Computed values

We ran PBEsol on thortveitite-type YDS and found that its volume is 13.0 Å³ per atom. When it is measured, the volume is 12.92 Å³/atom (280 K, diffraction).

We ran PBE on Hg3SnS4 (Cmmm) and found that its volume is 22.5 Å³ per atom.